Compound  Symmetry  System  Method  Cell volume per atom [Å³/atom]  experiment
Lu2CoRu5B4  Cmmm  under biaxial strain of +2% in the (010) plane  DFT (PBEsol)  13  -
2H-silicon carbide  P6_3mc  wurtzite input cell  rev-vdW-DF2  10  volume 10.34 Å³/atom (diffraction)
wurtzite aluminum arsenide  -  +0.75% uniaxial strain parallel to [1-100]  GFN1-xTB (tight binding)  22  unstrained AlAs (F-43m): volume 22.67 Å³/atom (diffraction)
manganese(II) iodide (MnI2)  C2/m  +2.4% uniaxial strain parallel to [010]  rev-vdW-DF2  33  -
Zn2Ga3AlO8  R-3m  under biaxial strain of -1.5% in the (0001) plane  DFT (PBEsol)  10  -
antimony pentoxide (Sb2O5)  P2_1/c  -  PET-MAD-S 1.6 (machine-learned potential)  11  Sb2O5 (C2/c): volume 11.37 Å³/atom (diffraction)
MoSeTe  P-3m1  -  DFT-LDA  21  -
vacancy-ordered double perovskite Cs2PdI6  -  -  DFT (PBE)  45  -
GaSbN2  P3m1  -  MACE-MPA-0 (machine-learned potential)  17  -
SrPbTi2O6  P4/mmm  under biaxial strain of -1% in the (001) plane  DFT (PBE)  12  -
Ga4Al2PAs5  Cm  -  PW91  23  -
hafnium oxide (HfO2)  C2/m  under biaxial strain of +1.6% in the (100) plane  r2SCAN meta-GGA  15  unstrained HfO2 (P21/c): volume 11.53 Å³/atom (diffraction)
RuPtCu2Al8  C2  under biaxial strain of +0.5% in the (001) plane  DFT (PBE)  16  -
strontium magnesium tungstate (Sr2MgWO6)  I4/m  -  MACE-MPA-0 (machine-learned potential)  13  -
Nb3VO8  Cmmm  -  PET-OMat-S (machine-learned potential)  12  -
Li2RhAl  F-43m  +2.4% uniaxial strain parallel to [110]  r2SCAN meta-GGA  13  unstrained Li2RhAl (F-43m): volume 13.57 Å³/atom (diffraction)
CdZnTe2  R3m  at p = 0.5 GPa  bond-order (force field)  30  -
PbFCl-type zirconium oxysulfide  -  -  WC  14  ZrOS (P213): volume 15.40 Å³/atom (diffraction)
Ga2TeSe  P-6m2  -  PBEsol+D3(BJ)  26  -
GeSi5C6  P3m1  -  DFT (PBE)  11  -
LaScRu2O6  R3  -  DFT (PBE)  12  -
BaCaTi2O6  I-42m  under biaxial strain of +2.4% in the (100) plane  PET-MAD-S 1.6 (machine-learned potential)  12  -
ScInO3  R3c  under biaxial strain of -1.2% in the (0001) plane  PET-MAD-S 1.6 (machine-learned potential)  12  -
cubic cesium lead bromide  Pm-3m  -  DFT (PBEsol)  40  volume 40.45 Å³/atom (diffraction)